DFT results

Er2HfS5 (Pnma) | HSE (remark: 4f levels left out) | calculated Eg: 2.04 eV
LiYAlVN4 (#82) | r²SCAN | formation energy from the elements: -1.34 eV atom⁻¹
Lu7ThV5Re2OsB32 (#6) | r²SCAN | theoretical density: 9.11 g/cm^3 | decomposition energy ΔEd (compound minus competing phases): 19 meV atom⁻¹ | E_coh: 6.60 eV atom⁻¹ | total DOS at the Fermi energy: 0.03 per eV per atom
Mg3H4O (#164) | r²SCAN+rVV10 | net magnetic moment μ: 0.00 μB per atom
MgRh2PdBi2 (Cmmm), spin-orbit: if heavy | the Boltzmann equation for a metal (r²SCAN, scaled by Ziman's formula, with PBEsol's spin-orbit correction) | electrical resistivity due to phonon scattering at 77 K in the Ziman approximation, using r2SCAN with any correction for spin-orbit interaction: 8.32 uOhm cm
double perovskite CaFeTi2O6 | r²SCAN+U (remark: the magnetic order is undecided) | maximum magnetic moment on an individual atom: 3.42 Bohr magnetons | μ0M: 0.44 T | energetic preference for ferromagnetism over the lowest-lying alternative ordering: 0.0 meV per magnetic atom
Hf5AlSi2 (#140) | r²SCAN | cell volume per atom: 18.9 Å³ per atom
IrAl4 (C2/m) | r²SCAN | current spin polarisation (positive for majority spin): 0.00 % | smallest principal plasma frequency: 3.54 eV | ωp (maximum over directions): 5.60 eV | ρ × λ: 17.8 10⁻¹⁶ Ω m² | best-axis resistivity scaling figure of merit ρ0 × λ: 11.3 10⁻¹⁶ Ω m² | ρ × λ (worst-case axis): 26.9 10⁻¹⁶ Ω m²
BaLa5In2 (#123) | GGA-PBEsol | cell volume per atom: 31.8 Å³ per atom
2H delafossite silver cobalt oxide, temperature: 300 | r²SCAN+U | lattice thermal conductivity along the most conductive direction at 300 K (BTE, r2SCAN+U): 99.73 W m⁻¹ K⁻¹ | average κL at 300 K without isotope scattering (r2SCAN+U, phonon BTE): 82.83 W m⁻¹ K⁻¹ | r2SCAN+U BTE 4ph share of heat-carrying phonon scattering at T = 300 K: 9.2 % | Λ50 (r2SCAN+U phonon BTE, 300 K): 101.6 nm | BTE-calculated LTC along the a axis at 300 K using r2SCAN+U: 99.73 W m⁻¹ K⁻¹ | r2SCAN+U phonon thermal conductivity in the b direction at 300 K from the Boltzmann transport equation: 99.73 W m⁻¹ K⁻¹
delafossite silver aluminate (#166), temperature: 300, carriers: electrons, doping: 19 | r²SCAN's bands with HSE06's correction to the gap (with spin-orbit coupling) | calculated band gap in the presence of spin-orbit coupling: 2.84 eV; vs experimental value: band gap = 3.2 eV (3-layer polytype, powder, diffuse reflectance)
InPb2Bi(211) slab (#123) | r²SCAN+rVV10 (remark: perhaps lowered by a distortion) | specific surface energy: 0.46 J m⁻²
GaIrTeO6 (#102) | HSE | calculated smallest direct gap: 1.44 eV | theoretical density: 8.39 g/cm^3 | decomposition energy ΔEd (compound minus competing phases): 31 meV atom⁻¹
Ag3Au3Ge10P12(10-11) slab (#160) | r²SCAN+rVV10 | specific surface energy: 0.78 J m⁻²
distrontium cerate (Sr2CeO4) (#62) | HSE (remark: with a line 98% as strong at 246 cm⁻¹) | HSE06 frequency of the most intense IR mode: 214 cm^-1
In2Se3 (R3m), (10-17) surface | r²SCAN | specific surface energy: 0.35 J m⁻²
RbPd2Te3 (#166), wavelength: 248 | HSE | index of refraction at λ = 248 nm (HSE06): 2.07 | HSE06 birefringence at 248 nm: 0.526
NbV2O3 (#123) | r²SCAN | width of the hyperbolic energy window: 0.00 eV | C*ab: 6 | lightness index L*: 77 | a*: -1 | b* value: 5 | minimum plasma energy over polarizations: 2.59 eV
PtTiO4 (#109) | HSE | calculated smallest direct gap: 2.36 eV
Ca2O (#136) | r²SCAN | formation energy from the elements: -1.86 eV atom⁻¹
Cs3SrBiZrTe3 (#14) | r²SCAN | theoretical density: 4.39 g/cm^3 | decomposition energy ΔEd (compound minus competing phases): 113 meV atom⁻¹ | E_coh: 3.23 eV atom⁻¹
FeAlBP3O12 (P63) | r²SCAN+U | calculated smallest direct gap: 3.10 eV
B2 IrAl (Pm-3m), (110) surface | r²SCAN | specific surface energy: 1.97 J m⁻²
Heusler Ru2FeSi | r²SCAN | compression modulus: 270 GPa
CuMgHg2GaTe5 (#20), temperature: 300 | r²SCAN+rVV10 | maximum directional lattice thermal conductivity at 300 K from the Boltzmann transport equation with r2SCAN: 0.78 W m⁻¹ K⁻¹ | Tr(κL)/3 of the isotopically pure material at 300 K (BTE, r2SCAN functional): 0.64 W m⁻¹ K⁻¹ | r2SCAN+rVV10 four-phonon scattering fraction for heat-carrying modes at 300 K: 36 % | cutoff MFP giving half of the total lattice thermal conductivity at 300 K by the BTE with the r2SCAN meta-GGA: 6.1 nm | r2SCAN-BTE κl ∥ a at 300 K: 0.78 W m⁻¹ K⁻¹ | lattice thermal conductivity along the b axis at 300 K (BTE, r2SCAN): 0.35 W m⁻¹ K⁻¹
ScTi2Ru3(110) slab (#123) | GGA-PBEsol | specific surface energy: 2.61 J m⁻²
KCuS (#62) | r²SCAN | ion-clamped dielectric constant (r²SCAN): 3.76
Li2Ca11Si4S14 (#164) | r²SCAN+rVV10 | calculated Eg: 1.16 eV
barium aluminum tantalate (Ba2AlTaO6) (#225), temperature: 300 | HSE | c-axis lattice thermal conductivity at 300 K from the Boltzmann transport equation with HSE06: 8.16 W m⁻¹ K⁻¹
CsIn3Te4 (#15) | r²SCAN+rVV10 | compression modulus: 15 GPa
InSnGeAs (#31) | r²SCAN+rVV10 | formation energy from the elements: -0.14 eV atom⁻¹
Mo2SiO8 (#5) | vdW-DF3-opt2 | formation energy from the elements: -2.22 eV atom⁻¹